* Cu2AuIn (space group P4/mmm): optPBE-vdW volume 16.2 Å³ per atom
* CsSrScI6 (space group P312): PET-OMAD-S (machine-learned potential) volume 50.2 Å³ per atom
* Pb2SiGe3 (space group P3m1): PET-OMat-S (machine-learned potential) volume 29.4 Å³ per atom
* Ga2AlN2Sb (space group Cm): PET-OMat-S (machine-learned potential) volume 15.9 Å³ per atom
* CsGeSe3 (space group P-1): r2SCAN volume 34.5 Å³ per atom; vs expt.: CsGeSe3 (Pna21): volume 34.02 Å³/atom (293 K, diffraction)
* BaAu5 (space group P6/mmm): WC volume 22.0 Å³ per atom; vs expt.: volume 21.23 Å³/atom (diffraction)
* LaTeBr (space group P4/nmm): PBEsol volume 29.5 Å³ per atom
* Zr2B (space group R3m): MACE-MPA-0 (machine-learned potential) volume 17.1 Å³ per atom
* AuIn3As2Te2 (space group P-4m2): r2SCAN+D4+SOC volume 30.5 Å³ per atom
* moganite (silicon dioxide), +1.5% isotropic strain within the (010) plane: PBEsol volume 13.5 Å³ per atom; vs expt.: unstrained SiO2 (C2/c): volume 12.67 Å³/atom (298 K, diffraction)
* Hf3TiIr4 (space group Imm2), -1% isotropic strain within the (100) plane: PBEsol volume 16.3 Å³ per atom
* Hf2NbSb (space group P4/mmm): SCAN+rVV10 volume 20.1 Å³ per atom
* Sr6SnSiO2 (space group Fm-3m): optPBE-vdW volume 26.8 Å³ per atom
* tungstic oxide (WO3) (space group P-421m), -2.25% isotropic strain within the (100) plane: r2SCAN+rVV10 volume 13.3 Å³ per atom; vs expt.: unstrained WO3 (P21/c): volume 13.22 Å³/atom (diffraction)
* Re4S4Te3Se (space group R3m), -0.5% isotropic strain within the (0001) plane: LDA volume 20.0 Å³ per atom
* ZnIn2S2Se2 (space group P1), at a pressure of 4 GPa: PBEsol+D3 volume 22.2 Å³ per atom
* KAlSe2 (space group C2): PBEsol volume 33.5 Å³ per atom
* Cs2CaCdSb2 (space group P-4m2): N12 volume 38.8 Å³ per atom
* yttrium dialuminide (YAl2) (space group P6/mmm): r2SCAN volume 21.1 Å³ per atom
* RaSrSTe (space group R3m): MS-B86bl volume 37.6 Å³ per atom
* ZrSn2Se6 (space group P-3m1): rVV10 volume 26.8 Å³ per atom
* BaNb2O6 (space group C2/m), -2.4% uniaxial strain along [001]: SevenNet-l3i5 (machine-learned potential) volume 16.1 Å³ per atom; vs expt.: unstrained BaNb2O6 (P21/c): volume 13.86 Å³/atom (diffraction)
* YAgP (space group P-6m2): SevenNet-0 (machine-learned potential) volume 20.6 Å³ per atom
* WMo8 (space group I4/mmm), +3.6% isotropic strain within the (100) plane: PET-MAD-S 1.6 (machine-learned potential) volume 16.6 Å³ per atom